Simulation summary

| Formula | Symmetry | System | Functional | Remark | Result | experiment |
|---|---|---|---|---|---|---|
| TcAl6 | Cmcm | - | LDA | - | formation energy -0.27 eV/atom | - |
| Pr2MgIr2 | Immm | - | r2SCAN | - | shear modulus 27 GPa; Young's modulus 74 GPa | - |
| Mg32WPt16Sn15 | Fmm2 | - | r2SCAN | - | magnetic moment 0.00 μB/atom | - |
| Na2Al2Si3O10 | Fdd2 | - | r2SCAN | - | formation energy -2.94 eV/atom | Na2Al2Si3O10 (phase not stated): formation enthalpy -1242 kcal/mol (298 K) |
| Pt9Ga3B4 | P-62c | - | r2SCAN | - | formation energy -0.44 eV/atom | - |
| holmium niobate | C2/c | - | HSE06 | 4f levels left out | computed least direct gap 5.38 eV; computed band gap with spin-orbit coupling 5.21 eV | band gap 4.93 eV (monoclinic fergusonite, powder, UV-vis diffuse reflectance) |
| LaZr15O32 | P1 | - | PBE0 | - | density 5.81 g/cm³; energy above competing phases 54 meV/atom | - |
| CuCd2GaS4 | I-42m | - | r2SCAN | - | shear modulus 24 GPa; Young's modulus 65 GPa | - |
| Ga8SnSi7O28 | P1 | - | r2SCAN | - | volume 11.2 Å³/atom | - |
| clinosafflorite (cobalt diarsenide) | - | - | HSE06 | - | computed least direct gap 0.40 eV | band gap 0.35 eV (thermal gap, approximate) |
| SrBi2 | P21/m | (011) surface | r²SCAN+rVV10 | - | work function 4.08 eV | - |
| LiTi4N5 | I4/m | (001) facet, slab: large | BEEF-vdW, on RPBE's structures | - | adsorption energy of O by BEEF-vdW 0.29 eV | - |
| Ca26CuF54 | Immm | - | r2SCAN | - | density 3.28 g/cm³; energy above competing phases 13 meV/atom; cohesive energy 5.43 eV/atom | - |
| Rb3PbNb4(PO4)8 | Cm | - | HSE06 | - | computed band gap 1.09 eV | - |
| Hf7Ru(P2O7)8 | P1 | - | HSE06 | - | computed band gap 2.29 eV | - |
| ordered Sb2Se2.25S0.75 | P-1 | As atom occupying a Se lattice site | the study of a defect (r²SCAN+rVV10, against HSE06's band edges, with one trapped carrier's self-interaction removed) | - | defect's formation energy in mid-gap, under the growth that favours it 0.60 eV | - |